Computed values

Formula	Space group	System	Functional	Remark	Result	expt.
Ti3ZnO	P63/mmc	-	HSE06 hybrid DFT	-	volume 14 Å³ per atom	-
La5Ga	Cmmm	-	r2SCAN+D3(BJ)-ATM	-	density of states within about 0.2 eV of the Fermi level 1.155 states/eV per atom	-
Ag4NiAu	P4/mmm	-	DFT (PBEsol)	-	volume 16 Å³ per atom	-
CaYPd2	P4/mmm	-	PET-OMat-S (machine-learned potential)	-	shear modulus (Hill average) 25.64 GPa; Young's modulus (Hill average) 67.29 GPa; elastic constant C11 101.0 GPa; elastic constant C12 44.38 GPa; elastic constant C13 37.76 GPa; elastic constant C33 96.47 GPa	-
Fr2Na3I3Cl2	Cm	-	DFT (PBEsol)	doubtful	hole mass (harmonic mean over directions) 1.262 m_e	-
ZrNbSiC	P63mc	-	HSEsol+SOC	-	density of states within about 0.2 eV of the Fermi level 0.399 states/eV per atom	-
Sc4GaAs5	Imm2	-	HISS+SOC	-	computed band gap 2.1 eV	-
zircon-type YAsO4	-	-	r2SCAN meta-GGA	-	density 4.792 g/cm³; mean distance to the nearest neighbour 1.796 Å; lattice constant a 7.071 Å; lattice constant c 6.316 Å	density 4.87 g/cm³ (chernovite), a = 7.039, c = 6.272 Å (chernovite, single crystal)
rock-salt PbSe	Fm-3m	-3.6% strain applied along the [111] axis	HSE06 hybrid DFT	-	volume 29 Å³ per atom	unstrained PbSe (Fm-3m): volume 28.71 Å³/atom (diffraction)
LaCoNiAs2	I-4m2	-1% uniaxial strain along [001]	PBEsol+SOC	-	net magnetic moment 0.1 μB per atom	-
Cs2VF4	I4/mmm	-	DFT (PBEsol)	-	net magnetic moment 0.0 μB per atom	-
Co2Al2GaSi	Imma	-	r2SCAN meta-GGA	-	formation energy -0.3 eV per atom	-
KAlS2	R-3m	-	DFT-LDA	-	elastic constant C13 33.18 GPa; elastic constant C33 122.9 GPa; elastic constant C44 37.13 GPa; Poisson's ratio (Hill average) 0.251; longitudinal speed of sound in a polycrystal 6.480 km/s; transverse speed of sound in a polycrystal 3.735 km/s	-
Lu10CuAu	I4/mmm	+2.4% strain applied along the [001] axis	SOGGA	-	computed band gap 0.0 eV	-
MgLaNO	P4/mmm	-	DFT (PBEsol)	-	bulk modulus 126 GPa	-
Pt2SiGe3	Pn-3m	-	HSE06 hybrid DFT	-	volume 18 Å³ per atom	-